Task: estimate the PBEsol+SOC result for CdVO3 in Cmcm.
Answer: magnetic moment per atom 0.2 μB/atom
Experimentally, CdVO3 (Pnma) has a net moment of 0.2 μB/atom (roughly, at 2 K, by SQUID magnetometry, on a polycrystal).

Q: What does HISS give for NiZrF6 in R-3?
A: The magnetic moment per atom is 0.2 μB/atom.

Q: What does PBEsol give for wolframite-type NiMoO4 in P2/c (+2% biaxial strain in the (010) plane, other dimensions held) (remark: not the ground state)?
A: The magnetic moment per atom is 0.3 μB/atom.

Task: estimate the rVV10 result for manganese metagermanate in Pmma (remark: not the ground state).
Answer: magnetic moment per atom 0.9 μB/atom

Task: estimate the rev-vdW-DF2 result for Sc3Ti2GaCo6 in Immm.
Answer: magnetic moment per atom 0.2 μB/atom

Q: What does r²SCAN+rVV10 give for LaCo3Pd2 in Cmmm (-2% uniaxial strain along [010])?
A: The magnetic moment per atom is 0.8 μB/atom.

Q: What does HSE06 give for paramontroseite vanadium(IV) oxide in Pnma (+2% equibiaxial strain in (001))?
A: The magnetic moment per atom is 0.3 μB/atom.

Q: What does r²SCAN+rVV10 give for AcCuF6 in C2/m (at 7.5 GPa)?
A: The magnetic moment per atom is 0.0 μB/atom.